Calculated properties

[r²SCAN+D4] strontium zinc oxide (R-3m), -2% (10-10) biaxial strain: volume = 18 Å³ per atom [measured: unstrained SrZnO2 (Pnma): volume 13.90 Å³/atom (diffraction)]